Calculated properties

SnIrZrLi (F-43m, No. 216) was studied in PET-MAD-S 1.6 (machine-learned potential), where its longitudinal wave velocity of the polycrystalline aggregate equals 4.513 km/s, its vt (polycrystal) equals 2.336 km/s and its elastic Debye temperature θD equals 303.2 K.
Within MACE-MPA-0 (machine-learned potential), BiSnNb6 (Pm-3, No. 200) is found to have a Hill shear modulus of 84.16 GPa, a Young's modulus (Voigt–Reuss–Hill average) of 213.9 GPa, an elastic constant C11 of 279.5 GPa, an elastic constant C12 of 93.37 GPa, an elastic constant C44 of 78.68 GPa and a Poisson's ratio from the Hill-averaged bulk and shear moduli of 0.271.
Au2K3I (P4/mmm, No. 123) was studied in N12-SX, where its computed energy gap equals 0.66 eV.
Within r²SCAN, CuSr2O2Br (R-3m, No. 166) is found to have a bulk modulus K of 53 GPa.
Within r²SCAN, Ca2AuN (R3m) is found to have an E_form of -0.91 eV per atom.
AlSc2SiGe (Imm2, No. 44) was studied in r²SCAN, where its E_form equals -0.74 eV per atom.
GaAsO4 (I-4, No. 82) was studied in r²SCAN, where its harmonic mean of the directional hole effective masses equals 3.521 m₀, its Hill shear modulus equals 15.39 GPa, its Young's modulus (Voigt–Reuss–Hill average) equals 38.33 GPa, its elastic constant C11 equals 52.83 GPa and its elastic constant C12 equals -3.27 GPa.
Within r²SCAN, Li3PdIr2 (Cmmm, No. 65) (in the unit cell of Ir2PdZn3) is found to have a D(E) averaged from about 0.2 eV below to about 0.2 eV above EF of 0.836 states/eV per atom.
Within PET-OMAD-S (machine-learned potential), BaS2 (I4/mcm, No. 140) is found to have a volume of 26.6 Å^3/atom. Experimentally, BaS2 (C2/c) has a volume of 29.04 Å³/atom (diffraction).
Within r²SCAN, Al3As2Sb (I-4m2, No. 119) (-3% (001) biaxial strain) is found to have an εzz (z normal to the (001) plane) of 2.805 %.
Pt3Re (I4/mmm, No. 139) was studied in PBEsol (remark: without LO-TO splitting), where its highest-frequency Γ mode without LO–TO splitting equals 190 cm^-1.
Within PBEsol, RbKMgH4 (I4mm) (at 5 GPa) is found to have an εs of 6.6.